Computed values

titanium zirconium nitride (TiZrN$_2$) (P$\bar{6}$m2) / DFT (PBEsol) / density of states within about 0.2 eV of the Fermi level 0.272 states/eV per atom
AlC$_4$GeTa$_6$ (P$\bar{6}$m2) / r2SCAN meta-GGA / density 12.98 g/cm³ / mean distance to the nearest neighbour 2.294 Å / lattice constant a 3.112 Å / lattice constant c 18.81 Å / mean distance from the Ge site to its 6 nearest neighbours 2.755 Å
α-N$_4$Si$_3$ (P31c) / PET-OMAD-S (machine-learned potential) / volume 11 Å³/atom; vs lab value: volume 10.49 Å³/atom (diffraction)
calcium magnesium tungsten oxide (CaMgW$_2$O$_8$) (I$\bar{4}$) / DFT (PBEsol) (remark: doubtful) / mean electron effective mass 2.42 m_e
titanium iridium silicide (Ti$_3$IrSi$_4$) (Pm), under biaxial strain of -1% in the (001) plane / DFT (PBEsol) / density of states within about 0.2 eV of the Fermi level 0.571 states/eV per atom / energy relative to the unstrained cell 2.313 meV/atom / mean in-plane stress, positive in tension -2.482 GPa
BaGe2O5 (P-1) / DFT-LDA / hole mass (harmonic mean over directions) 2.470 m_e
barium lanthanum tin oxide (BaLaSn$_2$O$_6$) (R32) / DFT (PBE) / density 6.698 g/cm³ / mean distance to the nearest neighbour 2.236 Å / lattice constant a 5.999 Å / lattice constant c 14.55 Å / mean distance from the Ba site to its 3 nearest neighbours 2.664 Å
Mo4SSeTe6 (Pm) / HSE06@PBE / calculated band gap 1.0 eV
barium bismuth niobium oxide (Ba$_2$BiNbO$_6$) (Amm2) / DFT (PBEsol) (remark: doubtful) / hole mass (harmonic mean over directions) 0.280 m_e
double perovskite AgAsCl$_6$Cs$_2$ / PET-MAD-S 1.6 (machine-learned potential) / volume 28 Å³/atom
S$_4$Se$_3$Zn$_7$ (R3m), 29% unlike-species pairs, R3m ordering / PET-MAD-S 1.6 (machine-learned potential) / elastic constant C44 28.25 GPa / Poisson's ratio (Hill average) 0.296 / longitudinal speed of sound in a polycrystal 4.888 km/s / transverse speed of sound in a polycrystal 2.632 km/s / elastic Debye temperature 317.6 K
barium zirconium tin oxide (Ba$_2$ZrSnO$_6$) (P4/mmm) / DFT (PBE) / formation energy -2.8 eV/atom
magnesium manganese selenide (MgMnSe$_2$) (P$\bar{4}$m2), P = 1.5 GPa / r2SCANh / calculated band gap 3.6 eV
NaCu$_2$ intermetallic (Fd$\bar{3}$m) / optB88-vdW / density of states within about 0.2 eV of the Fermi level 0.275 states/eV per atom / shear modulus (Hill average) 36.93 GPa / Young's modulus (Hill average) 93.76 GPa / elastic constant C11 107.8 GPa / elastic constant C12 47.80 GPa / elastic constant C44 42.42 GPa
copper vanadium selenide (CuV$_2$Se$_4$) (Fd$\bar{3}$m), fixed CuCr$_2$Se$_4$ cell / HSE03 / calculated band gap 0.0 eV
AlCu intermetallic (R$\bar{3}$m), under biaxial strain of +0.5% in the (10$\bar{1}$0) plane / CHGNet 0.3.0 (machine-learned potential) / volume 14 Å³/atom; vs lab value: unstrained AlCu (C2/m): volume 14.03 Å³/atom (diffraction)